SnCuNi₂ [I4̄m2] by BEEF-vdW → atomic volume 13.7 Å^3/atom [experiment: SnCuNi2 (Fm-3m): volume = 13.05 Å³/atom (diffraction)]
PbAuCl₃ [Pm] by optB86b-vdW → atomic volume 30.1 Å^3/atom
Au₄Ru₂Sc₃Zr₃ [I4/mmm] by r²SCAN → atomic volume 18.7 Å^3/atom
BeZnTeSe [Cc] by HSE → atomic volume 22.5 Å^3/atom
MoNbGe₄ [C2/m] by HSE → atomic volume 15.4 Å^3/atom
Al₂In₂NP₃ [Pmm2], +1.5% uniaxial strain along [010] by GFN1-xTB (tight binding) → atomic volume 21.2 Å^3/atom
SnHgAg₂S₂TeSe [P1] by HSE → atomic volume 27.8 Å^3/atom
MoV5 [Cmmm] by GGA-PBEsol → atomic volume 13.3 Å^3/atom
In₂AsN [P4/mmm], at 2 GPa by HSE → atomic volume 17.6 Å^3/atom
SnBaF₆ [R3̄m], +2% uniaxial strain along [11-20] by r2SCAN-L → atomic volume 15.2 Å^3/atom
Cd₂SeTe [R3m], +2% uniaxial strain along [0001] by r²SCAN → atomic volume 32.3 Å^3/atom
Pb₂SSe [R3̄m] by DFT-LDA → atomic volume 26.3 Å^3/atom
α-Ti [P6₃/mmc] by EAM (force field) → atomic volume 17.9 Å^3/atom [experiment: volume = 17.64 Å³/atom (diffraction)]
Hg₂Ag₄Si₂Te₅Se₃ [P1] by r2SCANh+SOC → atomic volume 29.3 Å^3/atom
NiCoLaAs₂ [I4̄m2], -1% uniaxial strain along [001] by optB86b-vdW → atomic volume 17.1 Å^3/atom
Sc₂NiO [R3m] by r2SCAN+rVV10 → atomic volume 13.7 Å^3/atom